Simulation summary

tetragonal Zn2AuLaGe (space group I4mm), (100) slab, 6.3 Å thin film; PBEsol (remark: doubtful: the cell's symmetry or starting geometry may have kept it from a lower structure); surface formation energy 1.26 J/m²
rhombohedral GaPt3O8 (space group R-3m), substitutional germanium on the gallium site (GeGa), sublattice concentration 1/4; HSE06+D3(BJ); substitutional energy -1.66 eV
Hf2FeCu (space group P4/mmm), (110) surface, 8.8 Å film; HSE06; N(E) within ~0.2 eV of E_F 0.492 states/eV per atom; spin polarisation in the vicinity of the Fermi level -10.43 %; maximum local spin moment 1.994 μ_B
monoclinic In2B2As3Sb (space group Cm), (010) slab, 9.3 Å thin film; optB88-vdW; ionization potential 4.74 eV
rhombohedral BiCa2SbO6 (space group R3), neutral bismuth self-interstitial (Bi_i), supercell of 40 atoms; r²SCAN; calculated max. energy gap near E_F 1.048 eV; calculated gap between the highest occupied and lowest unoccupied levels 0.000 eV
monoclinic CuAg4 (space group C2/m), (100) slab, 9.4 Å thin film; PET-OMat-S (machine-learned potential); surface formation energy 0.94 J/m²
monoclinic Sn2GeSe6 (space group C2/m), ultrathin sheet, 1 monolayer; PBEsol+D3; electron affinity (EA) 5.28 eV
monoclinic Zn8Ir4La (space group C2/m), substitutional indium on the zinc site (InZn) (next to 4 Ir and 6 Zn), sublattice concentration 1/16; MS0; N(E) within ~0.4 eV of E_F 0.425 states/eV per atom
tetragonal ZnCd2Mg3Te6 (space group P-4m2), neutral vacancy on the cadmium sublattice (VCd), supercell of 48 atoms; PBEsol (remark: doubtful); calculated max. energy gap near E_F 1.368 eV
hexagonal MnNbAs (space group P-62m); PET-OMat-S (machine-learned potential) (remark: not the ground state); elastic modulus C44 90.85 GPa; Poisson's ratio (Hill) 0.294; speed of sound (longitudinal, polycrystalline) 5.134 km/s; shear sound speed (polycrystalline) 2.775 km/s; Debye temperature Θ_D from the average sound velocity 374.9 K
tetragonal PdLaGeP (space group P4/nmm), (100) slab, 10.4 Å thin film; r²SCAN; surface formation energy 1.23 J/m²
tetragonal PbAgCs2Cl6 (space group I4/m), neutral silver-on-lead antisite (AgPb), supercell size: 40 atoms, reference: pure elements; optB88-vdW (remark: doubtful: it includes the strain energy of another functional's geometry); ΔE_f 2.35 eV
monoclinic ZrPS (space group C2/m), substitutional tellurium on the sulfur site (TeS), sublattice concentration 1/10; LDA (remark: doubtful: it includes the strain energy of another functional's geometry); substitutional energy 2.39 eV
BaLa3 (space group P4/mmm), (110) surface, 5.2 Å film; PBEsol; E_vac − E_F 2.68 eV
tetragonal SnPt2 (space group I4/mmm), (100) slab, 9.8 Å thin film; HSE06; calculated band gap 0.00 eV
orthorhombic BiPd2 (space group Cmc2_1), (010) slab, 18.2 Å thin film; r²SCAN; N(E) within ~0.2 eV of E_F 0.403 states/eV per atom
triclinic Cd4Mg2TeSe5 (space group P1); HSE06; Se–neighbour distance averaged over the 4 closest atoms 2.642 angstrom
orthorhombic Al5WTi6 (space group Cmmm); r²SCAN; N(E) within ~0.4 eV of E_F 0.766 states/eV per atom
orthorhombic ZnCdMgTe3 (space group Imm2), (010) slab, 8.9 Å thin film; HSEsol+SOC (remark: doubtful: it includes the strain energy of another functional's geometry); surface formation energy 0.32 J/m²
cubic Po3Se (space group Im-3m); r²SCAN; mass density 8.756 g/cm3; avg. NN distance r_NN 3.223 angstrom; unit-cell edge length a 6.445 angstrom; Po–neighbour distance averaged over the 6 closest atoms 3.223 angstrom; Se–neighbour distance averaged over the 6 closest atoms 3.223 angstrom
monoclinic Al3In2P4Sb (space group Cm), (010) slab, 8.2 Å thin film; HSE06; electron affinity (EA) 3.94 eV
Ta3Nb3Pt2 (space group R32), neutral Pt-on-Nb antisite, 32-atom cell, from the pure elements; PET-OMat-S (machine-learned potential); ΔE_f -0.31 eV
FeP (space group C2/m); r²SCAN; volume 11.3 Å³ per atom [measured: FeP (Pna21): volume 11.65 Å³/atom (diffraction)]
rhombohedral ordered Mg0.625Zn0.375O (space group R-3m), substitutional copper on the magnesium site (CuMg) (site 2 of 3), 6.67% Cu doping; CAM-B3LYP; total spin magnetic moment of the cell 1 μ_B; maximum local spin moment 0.773 μ_B